DFT results

La₂Pt₈NiPd in P6/mmm | r²SCAN+rVV10 | mean atomic volume: 17.9 Å^3/atom
InCu₇O₄ in C2/m | r2SCAN | average electron effective mass: 0.21 m0
face-centered cubic Zr | N12 | average DOS within approximately ±0.4 eV of the Fermi level: 1.434 states/eV per atom | frequency of the highest optical mode at Γ in the computed cell: 254.7 cm-1
Ca₂Fe₂N₃ in C2/m, uniaxial [010] strain of -1.6% | PET-OMat-S (machine-learned potential) | mean atomic volume: 12.6 Å^3/atom
Cr₂ZrTi₂CN₄ in Imm2 | PET-OMat-S (machine-learned potential) | ΔEf: -1.07 eV per atom
Ga₄AlBAs₆ in P3m1, +2% equibiaxial strain in (112̄0), other strain components zero | r²SCAN0 | computed band gap: 1.38 eV
MnTiF₆ in P1̄ | PET-OMat-S (machine-learned potential) | mean atomic volume: 15.7 Å^3/atom
K₃NaAg₂SbBi in P1 | HSE06 | ΔEf: -0.41 eV per atom
BaGd₂Se₃ in C2/m, ε_biax = +0.8% in the (100) plane | r2SCAN | average DOS within approximately ±0.4 eV of the Fermi level: 0.586 states/eV per atom | largest local magnetic moment (spin contribution): 7.117 μ_B | energy relative to the unstrained structure: 1.161 meV per atom | average in-plane normal stress (+ tensile, − compressive): 0.802 GPa
AgRu₂Al₃In in Amm2 | HSE06 | mean atomic volume: 15.4 Å^3/atom
Mn₃Pt₄Ni₄ in Immm, ε_biax = -2.25% in the (001) plane | r2SCAN (remark: not the ground state) | net magnetization: 1.36 μB per atom
CdMnTe₂ in Cm, +2% equibiaxial strain in (001), other strain components zero | SevenNet-0 (machine-learned potential) | energy relative to the unstrained structure: 6.672 meV per atom | average in-plane normal stress (+ tensile, − compressive): 1.526 GPa
W₂Ta₂S₅Te₃ in P3m1 | LDA | average DOS within approximately ±0.4 eV of the Fermi level: 0.470 states/eV per atom
36H-SiC in P3m1, -1.5% biaxial strain in the (0001) plane | CHGNet 0.3.0 (machine-learned potential) | mean atomic volume: 10.3 Å^3/atom; vs observed: unstrained SiC (P3m1): volume 10.33 Å³/atom (diffraction)
Ti₄Ge₂SnPb in P2/m | PBEsol | ΔEf: -0.31 eV per atom
WAl₄ in I4/m | PET-MAD-S 1.6 (machine-learned potential) | mean atomic volume: 15.1 Å^3/atom